First-principles data

## Ga3AlN3P (space group Cm), (010) surface, 6.7 Å film
DFT (r2SCAN) results
electron affinity: 3.52 eV

## gamma-Y2Si2O7, (0 1 0)-oriented surface, 10.8 Å film
DFT-PBE results
electron affinity: 2.19 eV

## β-Ga2O3 (space group C2/m), (100) surface, 17.9 Å film
HSE06@PBE results
electron affinity: 4.41 eV
lab value: electron affinity = 4 eV (single crystal, (100) face, photoemission spectroscopy)

## hafnium zirconium selenide HfZr2Se6 (space group #162), atomically thin sheet, 1 layer
r2SCAN+rVV10 results
electron affinity: 5.14 eV